First-principles data

Q: What does r2SCAN+D3(BJ) give for C9H14Cl6N2O4 (No. 4)?
A: The calculated energy band gap is 4.19 eV.

Task: estimate the PBEsol result for W4IrRhAl6 (No. 164) (in the Nb4IrRhAl6 lattice).
Answer: near-Fermi-level density of states (DOS, window half-width ≈ 0.4 eV) 0.435 states/eV per atom

Q: What does r²SCAN give for PtPdIr6Si4 (No. 6)?
A: The ρ is 15.87 g cm⁻³, the mean nearest-neighbor separation is 2.421 Å, the cell parameter a is 5.457 Å, the unit-cell edge length b is 3.980 Å, the c-axis lattice parameter is 7.549 Å and the conventional-cell β is 90.05 °.

Q: What does PBEsol give for LaY2Co4In2 (No. 12) (remark: doubtful: the average over energy may be far from the value at the Fermi level itself, and can even change the other way)?
A: The near-Fermi-level density of states (DOS, window half-width ≈ 0.2 eV) is 0.934 states/eV per atom.

Task: estimate the HSE06 result for TaRh2B4 (No. 71).
Answer: ΔHf -0.66 eV/atom

Q: What does PBEsol give for Al5InN2As4 (P3m1)?
A: The ΔHf is -0.27 eV/atom.

Task: estimate the EAM (force field) result for CoCu6Al (No. 123).
Answer: cell volume per atom 12.4 Å³ per atom

Q: What does EAM (force field) give for Ta4Zr (No. 87)?
A: The elastic constant C44 is 78.04 GPa, the ν (Hill average) is 0.342, the longitudinal sound speed in the polycrystalline material is 4.289 km/s, the polycrystalline shear wave velocity is 2.103 km/s and the θD from the mean sound velocity is 264.6 K.

When unstrained Ga2Se3 (β, Cc) is measured, the band gap is 1.98 eV (300 K, indirect, optical absorption).
Task: estimate the TM result for beta-digallium triselenide (No. 9) (+5.4% shear deformation between [100] and [010]).
Answer: calculated energy band gap 1.39 eV

Task: estimate the B1WC result for Cd4AsSe2I (No. 42).
Answer: calculated energy band gap 1.18 eV

Task: estimate the LDA result for Ca2OsBiO6 (No. 148) ((0001)-plane biaxial strain: -3%, cell clamped out of plane).
Answer: largest on-site spin moment 1.464 μB

Task: estimate the PBEsol result for CaRh2Sn7 (I4/mmm).
Answer: elastic constant C33 109.8 GPa, elastic constant C44 21.51 GPa, ν (Hill average) 0.355, longitudinal sound speed in the polycrystalline material 3.777 km/s, polycrystalline shear wave velocity 1.790 km/s and θD from the mean sound velocity 211.3 K

When ZnV2O4 (I41/amd) is measured, the ordered moment is 0.65 μB (for V, 1.8 K, neutron powder diffraction).
Task: estimate the HSE06 result for tetragonal spinel ZnV2O4.
Answer: largest on-site spin moment 1.819 μB

Q: What does PBEsol give for a sheet of CrOCl (-0.5% uniaxial strain in its plane, at right angles to a shortest lattice vector)?
A: The conduction band minimum below the vacuum level is 4.89 eV.

Q: What does r²SCAN give for Cd3HgS3Se (P4/mmm)?
A: The reflectance R at λ = 589 nm is 28.75 %, the n(589 nm) is 3.285, the n(193 nm) is 1.435 and the imaginary part of the refractive index at 193 nm is 1.783.

Q: What does r2SCAN+D3(BJ) give for Zn2Sn2SiO8 (No. 12) (remark: doubtful: it includes the strain energy of another functional's geometry)?
A: The ΔHf is -1.86 eV/atom.

When Si (P63/mmc) is measured, a = 3.8, c = 6.28 Å (δ-Si, α-La type, decompressed from β-Si). When Si (Fd-3m) is measured, the density is 2.3283 g/cm³ (293 K).
Q: What does r²SCAN give for hexagonal diamond Si (P63/mmc)?
A: The cell parameter a is 3.832 Å, the c-axis lattice parameter is 6.342 Å, the ρ is 2.313 g cm⁻³ and the mean nearest-neighbor separation is 2.353 Å.

Q: What does HSE06 give for RaAgSCl (No. 129)?
A: The cell volume per atom is 26.8 Å³ per atom.

Task: estimate the r²SCAN result for IrMoO5 (No. 38) (pressure: 2 GPa).
Answer: near-Fermi-level density of states (DOS, window half-width ≈ 0.2 eV) 0.242 states/eV per atom

Task: estimate the r²SCAN result for BaSc2FeO6 (No. 148).
Answer: cell parameter a 5.742 Å, c-axis lattice parameter 13.92 Å, ρ 4.750 g cm⁻³ and mean nearest-neighbor separation 2.013 Å

Task: estimate the rev-vdW-DF2 result for C13H6Cl2N3O2 (No. 14).
Answer: calculated energy band gap 0.79 eV

Q: What does HSE06 give for K2ZrF4Br2 (No. 139)?
A: The calculated direct gap Eg,dir is 6.049 eV, the shear modulus (VRH average) is 6.09 GPa, the aggregate Young's modulus Y (VRH) is 16.22 GPa, the ν (Hill average) is 0.332, the longitudinal sound speed in the polycrystalline material is 2.862 km/s and the polycrystalline shear wave velocity is 1.435 km/s.

Q: What does PBEsol give for MoGaOF2 (No. 123) (remark: doubtful)?
A: The ΔHf is -1.45 eV/atom.

Q: What does PBEsol+SOC give for MgAu2SnSe4 (No. 82)?
A: The ΔHf is -0.32 eV/atom.